With SevenNet-0 (machine-learned potential), we obtain for intermetallic NiFe (#166) (+0.5% equibiaxial strain in (0001)) a V/N of 11.3 Å3/atom. Experiment gives unstrained NiFe (P4/mmm) a volume of 11.49 Å³/atom (diffraction).